First-principles data

With DD-RSH-CAM, we obtain for strontium peroxide (Cmcm) ((001) biaxial strain, ε∥ = +2%, ε⊥ = 0) a calculated lowest direct bandgap of 7.488 eV.

With HSE06, we obtain for stannite-type ZnAg2GeS4 a volume of 22 Å^3/atom.

With PBEsol+SOC, we obtain for Mn4CP (I422) a maximum magnitude of the site-projected orbital moment of 0.015 Bohr magnetons.

Calculations on HgCd5Te6 (P3m1) with PBEsol yield a lowest zone-center optical phonon frequency (negative if imaginary) of 16.64 cm-1, a mean κ_lat (T = 300 K) of 2.422 W/mK, a κ_lat ⊥ c at 300 K of 2.553 W/mK and a directionally averaged lattice thermal conductivity at 300 K without isotope scattering of 2.450 W/mK.

With DD-r²SCANH, we obtain for chalcopyrite silver thiogallate (I-42d) (+0.75% uniaxial strain parallel to [001]) a calculated energy band gap of 2.6 eV. When unstrained AgGaS2 (I-42d) is measured, the band gap is 2.76 eV (298 K).

With PET-OMat-S (machine-learned potential), we obtain for RhNb (P2/m) (at 6 GPa) a volume of 16 Å^3/atom. Measurements on RhNb (P4/mmm) at ambient pressure find a volume of 15.38 Å³/atom (diffraction).

Calculations on CaMn2As2 (P-3m1) (+1% biaxial strain in the (0001) plane) with r2SCAN (remark: not the ground state; without LO-TO splitting) yield a highest optical phonon frequency at Γ of 210 cm-1.

With PBEsol, we obtain for Ca4GeS5 (I4) an elastic modulus C13 of 19.26 GPa, an elastic modulus C33 of 132.0 GPa, an elastic modulus C44 of 28.26 GPa, a ν (Hill average) of 0.232, a vL (polycrystal) of 6.097 km s⁻¹ and a polycrystalline shear wave velocity of 3.602 km s⁻¹.